According to DFT-r2SCAN, CsSr2Nb3O10 (P4/mmm) has an enthalpy of formation of -3.07 eV/atom.
At the SevenNet-0 (machine-learned potential) level, calcium fluorosilicate (Fm-3m, #225) shows a longitudinal acoustic velocity (polycrystalline average) of 6.296 km s⁻¹, a S-wave velocity of the polycrystalline material of 3.261 km s⁻¹ and a θD^el of 432.4 K.
According to DD-RSH-CAM+SOC, La3LuS4F4 (Imm2, #44) has a theoretical band gap of 3.55 eV.
At the rVV10 level, Ga3Al3Te2SeS3 (P31m, #157) shows a direction-averaged hole mass mh (harmonic mean) of 0.497 m_e, a GH of 15.80 GPa, an E_VRH of 40.32 GPa, a largest normal-mode wavenumber at the simulation cell's Brillouin-zone center of 386.5 1/cm, an alloy formation enthalpy from the P3m1 parent compounds GaAlTeS and GaAlSeS of -1.246 meV/atom and a Voigt-Reuss-Hill Poisson ratio ν_VRH of 0.276.
According to r2SCAN+D3(BJ), InCl2Br (C2/m, #12) has an average volume per atom of 28.2 Å3/atom.
Experiment gives AgCl (Fm-3m) a highest zone-centre phonon of 105 cm⁻¹ (290 K, far-infrared reflection). According to DFT-r2SCAN, rock salt silver chloride (Fm-3m, #225) (remark: without LO-TO splitting) has a top zone-centre optical mode of 116 1/cm.
According to DFT-PBEsol, A15 Cr3Ge (under biaxial strain of -2% in the (001) plane) has an average volume per atom of 11.3 Å3/atom.
At the DFT-PBEsol level, Ge3STe2 (Cm, #8) shows a lowest zone-center optical phonon frequency (negative if imaginary) of 51.32 1/cm.
According to PET-OMat-S (machine-learned potential), Ti4AgAl5 (P4/mmm) (remark: without LO-TO splitting) has a top zone-centre optical mode of 296 1/cm.
At the r2SCAN+D3(BJ) level, ordered MgTe0.5S0.5 (Pm, #6) (remark: doubtful: it includes the strain energy of another functional's geometry) shows an enthalpy of formation of -1.33 eV/atom.
According to DFT (LDA), CsZnInF6 (P312) has an enthalpy of formation of -2.68 eV/atom.
When unstrained MnFe2Si (Fm-3m) is measured, the saturation moment per atom is 0.525 μB (magnetization). According to WC, L21 MnFe2Si (under biaxial strain of +0.8% in the (110) plane) has a magnetic moment of 0.75 Bohr magnetons per atom.
According to DFT-PBEsol, Mo3Ni2 (C2/m) (on the lattice of Fe3Ni2) has a density of electronic states g(E) within roughly 0.2 eV on either side of the Fermi level of 0.401 states/eV per atom.
According to DFT-PBEsol, potassium thallium lead bromide (KTlPb2Br6) (R3, #146) (fixed KTlSn2Br6 cell) has a lowest zone-center optical phonon frequency (negative if imaginary) of 28.90 1/cm.
According to DFT-PBEsol, tin carbide (Sn3C) (P-3m1, #164) has an enthalpy of formation of 0.52 eV/atom.
At the optB88-vdW level, L1₂-ordered Pd3Ag (remark: without LO-TO splitting) shows a top zone-centre optical mode of 205 1/cm.
At the DFT-PBEsol level, Au2CuSiTe4 (I-4, #82) shows a density of electronic states g(E) within roughly 0.2 eV on either side of the Fermi level of 0.502 states/eV per atom.
According to DFT-PBEsol, Zr2ZnAl3 (R-3m) has an enthalpy of formation of -0.53 eV/atom.
At the MS-PBEl level, Mg3Cu3S4Te2 (P3m1, #156) (at a pressure of 1 GPa) shows a density of electronic states g(E) within roughly 0.4 eV on either side of the Fermi level of 0.576 states/eV per atom.
At the DFT-r2SCAN level, Ti2TaMo3 (Cmmm) shows an average volume per atom of 16.0 Å3/atom.
According to DFT-r2SCAN, TiRuCu4 intermetallic (F-43m, #216) has an enthalpy of formation of -0.04 eV/atom.
According to DFT-r2SCAN, TiHfCN (Pmm2, #25) (fixed TiNbCN cell) has a mean nearest-neighbour distance of 2.202 Å and an average of the 6 shortest interatomic distances from the Hf site of 2.241 Å.
According to DFT-r2SCAN, MoTiCN (R3m, #160) (at a pressure of 7.5 GPa) has an average volume per atom of 9.8 Å3/atom.
At the DFT-HSE06 level, BaSrTe2 (P4/mmm) (+2% uniaxial strain along [001], other dimensions held) shows a theoretical lowest direct band-gap energy E_dir of 2.446 eV.